DFT results

Calculations on Bi2Se2Te in R3m with r2SCAN+D3(BJ) yield a mean atomic volume of 30.8 Å³/atom. Experimentally, Bi2Se2Te (R-3m) has a volume of 29.43 Å³/atom (diffraction).

With SCAN, we obtain for As2S2Se in R-3m (remark: doubtful: it includes the strain energy of another functional's geometry) a formation energy per atom of -0.09 eV atom⁻¹.

Calculations on ordered KBr0.8I0.2 in C2/m with HSE (remark: doubtful: it includes the strain energy of another functional's geometry) yield a formation energy per atom of -1.87 eV atom⁻¹.

With BLYP, we obtain for Ca2MgPd4Ga3 in P-4m2 (remark: doubtful: it includes the strain energy of another functional's geometry) a formation energy per atom of -0.75 eV atom⁻¹.

With HSE, we obtain for GdLuO3 in P6_3/mmc (in the GdScO3 lattice) a maximum site-projected spin moment of 6.833 μ_B.

Calculations on r-TiAl2 (under 10 GPa) with GGA-PBEsol yield a theoretical energy gap of 0.00 eV.

With BLYP, we obtain for Sr2Au6In in Fm-3m (under 0.5 GPa) a theoretical energy gap of 0.00 eV.

With r²SCAN, we obtain for CrOF2 in P4/mmm (remark: not the ground state) a Θ_D (elastic) of 691.0 K.

Calculations on Hf4AuAsO2 in P-6m2 with GGA-PBEsol yield a mean atomic volume of 15.4 Å³/atom.

Calculations on Tl8Al in I4/mmm with r²SCAN (remark: without LO-TO splitting) yield a top zone-centre optical mode of 95 1/cm.

With GGA-PBEsol, we obtain for BaScP2O8 in P-3m1 (remark: without LO-TO splitting) a top zone-centre optical mode of 1023 1/cm.

Calculations on Cu3Au-type Ni3In (strained +1.8% in shear between [110] and [001]) with TPSS yield a magnetic moment of 0.20 Bohr magnetons per atom.

With r²SCAN, we obtain for Ir3Fe3Pd in Cmcm (in the Ir3Fe3Ni lattice) a DOS near E_F (about ±0.4 eV) of 0.830 states/eV per atom and a maximum site-projected spin moment of 2.992 μ_B.

Calculations on BaF2 in P4/nmm with HSE yield a density of 5.276 g cm⁻³, an average nearest-neighbor distance of 2.608 Å, an a of 4.048 Å, a c-axis lattice parameter of 6.734 Å and a mean distance between the barium site and the 9 closest atoms of 2.773 Å. As measured, BaF2 (fluorite, Fm-3m) has a density of 4.89 g/cm³ (single crystal).

With rigid-ion Morse (force field), we obtain for B2 ZnO a mean atomic volume of 8.6 Å³/atom. Experimentally, ZnO (P63mc) has a volume of 11.90 Å³/atom (298 K, diffraction).

With Hartree-Fock, we obtain for CdGe2Br6 in C2/m an absorption edge at α = 10 μm⁻¹ of 9.384 eV, a reflectivity R(λ = 589 nm) of 8.585 %, a refractive index at 589 nm of 1.829, an extinction coefficient κ (λ = 589 nm) of 0.000, a refractive index at 193 nm of 2.025 and an extinction coefficient κ (λ = 193 nm) of 0.000.

Calculations on Ti4Ru5Al in P4/mmm with PET-OMat-S (machine-learned potential) yield a mean atomic volume of 14.4 Å³/atom.

With GGA-PBEsol, we obtain for Ba3PbW2O6F8 in P1 a mean atomic volume of 15.2 Å³/atom.

Calculations on La2AgAuGa4 in Amm2 with r²SCAN yield a formation energy per atom of -0.64 eV atom⁻¹.

Calculations on Y2AgZn4Ga3 in P-4m2 with r²SCAN yield a bulk modulus of 88 GPa.

Calculations on MnNi6Zn in P4/mmm with vdW-DF yield a DOS near E_F (about ±0.2 eV) of 0.970 states/eV per atom, a spin polarization near the Fermi level of -18.83 % and a maximum site-projected spin moment of 3.083 μ_B.

With LDA, we obtain for CsVI6 in F-43m a magnetic moment of 0.07 Bohr magnetons per atom.

With GGA-PBEsol, we obtain for La2VNiO6 in R-3 (remark: not the ground state) a magnetic moment of 0.24 Bohr magnetons per atom.

With HSE, we obtain for ordered CdSe0.5Te0.5 in P-4m2 (+3% [100] uniaxial strain) a theoretical lowest direct band-gap energy E_dir of 0.994 eV.